{"formula": "ZrTa5C4", "sg": "P3m1", "xc": "HSE", "volume [Å³/atom]": 13.5}
{"formula": "Ti2FeIr2CuGa2", "sg": "P-4m2", "case": "P-4m2 order with 67% unlike pairs", "xc": "GGA-PBEsol", "volume [Å³/atom]": 13.6}
{"formula": "scheelite calcium tungstate", "xc": "PET-MAD-S 1.6 (machine-learned potential)", "volume [Å³/atom]": 13.0, "lab value": "volume 13.03 Å³/atom (diffraction)"}
{"formula": "VPd2Au", "sg": "Cmcm", "xc": "HISS", "remark": "not the ground state; doubtful", "volume [Å³/atom]": 16.1}